DFT results

Q: What does r2SCAN+rVV10 give for TcOCl2·2H2O in C2/m?
A: The volume per atom is 12.2 Å^3/atom.

Task: estimate the r2SCAN+U result for NaCaCuFeO4 in #47.
Answer: volume per atom 11.5 Å^3/atom

Task: estimate the HSE06+D3 result for La2CdSe4 in #122.
Answer: volume per atom 24.7 Å^3/atom

Q: What does HSE give for MgTiN2 in R-3m?
A: The volume per atom is 9.7 Å^3/atom.

Task: estimate the GGA-PBE result for Fe3F10 in P-1.
Answer: volume per atom 14.6 Å^3/atom

Q: What does r²SCAN give for Tb6OsIr in #11?
A: The volume per atom is 26.8 Å^3/atom.

Q: What does HSEsol give for KInTe2 in #140?
A: The volume per atom is 33.5 Å^3/atom.
Experimentally, it has a volume of 33.78 Å³/atom (296 K, diffraction).

Task: estimate the r2SCAN+U+rVV10 result for Mn3W2Br12 in #12.
Answer: volume per atom 29.7 Å^3/atom